DFT results

Within r²SCAN, a (010) slab of Zr₅Si₄ [No. 62] is found to have a γ_surf of 1.67 J/m2. The (100) surface of DyAl [Pm-3m] was studied in r²SCAN, where its γ_surf equals 1.48 J/m2. Within r²SCAN, calcium ferrite-type NaV₂O₄ is found to have an atomic volume of 10.0 Å3/atom. Experimentally, NaV2O4 (C2/c) has a volume of 11.58 Å³/atom (293 K, diffraction). A (010) slab of Gd₂Mo₃O₁₂ [No. 15] was studied in r²SCAN, where its γ_surf equals 0.49 J/m2. Within r²SCAN, the (10-11) surface of WC-type MoN [P-6m2] (remark: on the Mo side of (10−11), next to Mo) is found to have a r²SCAN barrier height E_b for dissociative chemisorption of gaseous CH₄ of 0.17 eV, a kinetic barrier to dissociation of surface-bound CH₄ with the r2SCAN meta-GGA of 0.40 eV, a r2SCAN TS energy for CH₄ dissociation relative to the gas-phase molecule and clean surface of 0.17 eV and an E_FS(CH₄ dissociation, adjacent fragments, r²SCAN) of -1.07 eV. Within a search for surface states (r2SCAN), InTa₃O₉ [No. 15] (face: (1 0 -1)) is found to have a calculated part of the energy gap E_g taken up by surface states of 0.33 eV, a calculated extent of occupied surface states into the band gap of 0.27 eV and a calculated intrusion of empty surface bands into the bulk gap of 0.07 eV. Within r2SCAN+rVV10, LaTl₂Bi₂ [No. 63] is found to have an E_f of -0.53 eV/atom. Within DFT-LDA, YTaGe [No. 129] is found to have a bulk elastic modulus of 123 GPa. A neutral O vacancy in geikielite (MgTiO3) [R-3] was studied in r²SCAN, where its net moment change per monovacancy (ΔM_vac) equals 0.00 Bohr magnetons. Within r2SCAN+rVV10, an Oᵢ center in BiIn₃Te₄ [No. 139] is found to have a binding energy of a single interstitial O atom of 1.04 eV, a relaxation volume of one O interstitial of 6.7 Å³ and a net spin moment change of the simulation cell after inserting one oxygen atom of 0.00 Bohr magnetons. Within r2SCAN, under hydrostatic pressure, β-Ga2O3 [C2/m] is found to have a bulk modulus B under hydrostatic conditions of 181 GPa. Within r2SCAN+rVV10, LiMgGa₂ [No. 216] is found to have a magnetic moment of 0.00 μB per atom.